Calculated properties

1. Zr6IrIn2 [P-62m]: r²SCAN mean Bader atomic volume of zirconium 18.6 Å3, mean Bader atomic volume of iridium 28.6 Å3, mean Bader atomic volume of indium 29.6 Å3
2. LaIn3 [Pm-3m]: r²SCAN bulk modulus K 55 GPa
3. Ti6Sb2S [P-62m]: r²SCAN ε_2 at 0.5 eV excluding the intraband (Drude) term 65, ε_2 at 0.75 eV excluding the intraband (Drude) term 41, ε_2 at 1 eV excluding the intraband (Drude) term 33, ε_2 at 1.25 eV excluding the intraband (Drude) term 36, ε_2 at 1.5 eV excluding the intraband (Drude) term 39, ε_2 at 2 eV excluding the intraband (Drude) term 20
4. Y2HfCo9 [R-3m]: r²SCAN formation energy -0.07 eV/atom
5. C36H34O2 [P-1]: r²SCAN+rVV10 shifted to the HSE06 gap refractive index in the long-wavelength limit 1.92, ε_∞ 3.69, refractive index at a wavelength of 589 nm 2.13, zero-frequency electronic birefringence Δn(0) 0.363, optical anisotropy Δn (589 nm) 0.726, threshold energy for direct absorption of 1 per micrometer 2.48 eV
6. CoGaGe [Pnma]: r²SCAN worst-axis ρ_0λ 21.8 ×10⁻¹⁶ Ω m²
7. Sc3GaS2 [Immm]: HSE calculated VBM–CBM gap 0.00 eV
8. Rh2FeAl [Fm-3m]: r²SCAN CIE 1976 lightness 79, CIE a* -2, CIE b* 0.00, C* 2
9. C18H24CuN2O16S2 [P-1]: r²SCAN+rVV10 atomic volume 9.1 A^3/atom
10. V2PTe2 [R-3m]: r²SCAN+rVV10 mean Bader atomic volume of vanadium 10.4 Å3, mean Bader atomic volume of phosphorus 19.5 Å3, mean Bader atomic volume of tellurium 33.1 Å3
11. Ba2Pd2Sn [C2/c]: r²SCAN bare Drude plasma energy 2.26 eV, smallest principal Drude plasma energy ħω_p 1.73 eV, lowest-energy plasmon 9.29 eV, solar absorptivity of the opaque material 49 %, visible light transmittance of a 10 nm film 33 %, spectral extent of optical hyperbolicity 0.00 eV
12. γ-brass Fe2Zn11: r²SCAN+SOC spin magnetization μ₀M 0.26 T
13. PrNi9Si2 [I41/amd]: r²SCAN spectral extent of optical hyperbolicity 0.00 eV, average imaginary part of the interband relative permittivity (800–2500 nm) 59
14. Na2InPuF8 [Pmmm]: r²SCAN nearest-neighbour In–F distance 2.18 Å, nearest-neighbour Na–F distance 2.34 Å, nearest-neighbour Pu–F distance 2.35 Å
15. Ba3Y2MoO9 [C2/c]: r²SCAN effective mass of holes in the b direction 3.6 m_0, m_h* (⊥ bc plane) 4.6 m_0, c-axis hole effective mass 15 m_0
16. AlPSe3S [P1]: r²SCAN+rVV10 shifted to the HSE06 gap refractive index in the long-wavelength limit 2.45, ε_∞ 5.99, refractive index at a wavelength of 589 nm 2.59, zero-frequency electronic birefringence Δn(0) 0.090, optical anisotropy Δn (589 nm) 0.097, threshold energy for direct absorption of 1 per micrometer 3.05 eV
17. ZrCoIrGa [F-43m]: r²SCAN shear modulus μ 69.3 GPa, Young's modulus E 185 GPa, Poisson's ratio (μ) 0.34, ρ_calc 11.3 g/cc, B 188 GPa, universal anisotropy index (5G_V/G_R + K_V/K_R − 6) 0.46
18. YCo2B2 [C2/c]: r²SCAN V_zz(Y) 7.04 ×10²¹ V/m², EFG asymmetry parameter η at the Y site 0.03, V_zz(Co) -3.33 ×10²¹ V/m², EFG asymmetry parameter η at the Co site 0.91, Co NQCC (absolute value) 33.8 MHz, highest nuclear quadrupole resonance frequency of cobalt 6.60 MHz
19. CaNiGe [C2/m]: r²SCAN n(Ni 3d) per atom summed over filled states 9.0, E_F-referenced center of mass of the occupied Ni 3d partial DOS -2.14 eV, n(Ge 4s) per atom summed over filled states 1.6, E_F-referenced center of mass of the occupied Ge 4s partial DOS -8.83 eV, n(Ge 4p) per atom summed over filled states 3.6, E_F-referenced center of mass of the occupied Ge 4p partial DOS -2.83 eV
20. ZrTi4S8 [R-3m]: r²SCAN worst-axis ρ_0λ 40.6 ×10⁻¹⁶ Ω m², transport spin polarisation -22 %
21. Zr2OsPtSb2 [I-42d]: r²SCAN formation energy -0.93 eV/atom
22. ZrIr4Zn2Sn [P4/mmm]: r²SCAN CIE 1976 lightness 76, CIE a* 2, CIE b* -1, C* 2
23. CaMnCoSi2 [I-4m2]: r²SCAN average imaginary part of the interband relative permittivity (800–2500 nm) 21
24. BaIr2In2 [I4/mmm]: r²SCAN absorption cross section per unit volume of a small sphere in water from 400 to 700 nm 17 μm²/μm³, absorption cross section per unit volume of a small sphere in water from 700 to 1350 nm 5.0 μm²/μm³
25. TlMgUBr6 [P-31c]: r²SCAN+U shifted to the HSE06 gap threshold energy for direct absorption of 1 per micrometer 3.00 eV, calculated absorption onset relative to the band gap 0.09 eV, threshold energy for direct absorption of 10 per micrometer 3.29 eV, linear absorption coefficient (direct transitions, 589 nm) 0.00 per μm, maximum theoretical PV efficiency for a 0.5-micrometer-thick absorber (direct absorption only) 4.5 %
26. La8Rh3Ir [Cm]: r²SCAN free-carrier plasma frequency 2.90 eV, rms band velocity at the Fermi level 3.35 ×10⁵ m/s, electrical resistivity times electron MFP 21.2 ×10⁻¹⁶ Ω m², smallest principal plasma frequency 2.26 eV, max. plasma freq. 3.75 eV, product of bulk resistivity and mean free path (ρ_0λ) along the optimal axis 13.5 ×10⁻¹⁶ Ω m²
27. K5In3F14 [P4/mnc]: r²SCAN electron effective mass in the ab plane 0.64 m_0, electron effective mass along the c axis 0.70 m_0
28. Mg2Cu2Si [C2/c]: r²SCAN mean Bader atomic volume of magnesium 6.1 Å3, mean Bader atomic volume of copper 20.2 Å3, mean Bader atomic volume of silicon 24.0 Å3
29. AgGaTe2 [I-42d]: r²SCAN+rVV10 bulk modulus K 49 GPa; vs measured: bulk modulus = 41.2 GPa (by x-ray diffraction under pressure, on a powder)
30. Sc2HfZrO [P4/mmm]: r²SCAN CIE 1976 lightness 79, CIE a* 0.00, CIE b* 4, C* 4
31. PbSnV2O8 [C2/m]: r²SCAN CBM effective mass 2.90 m_0
32. Mg3Zn7Ga2 [R-3m]: r²SCAN bulk modulus K 70 GPa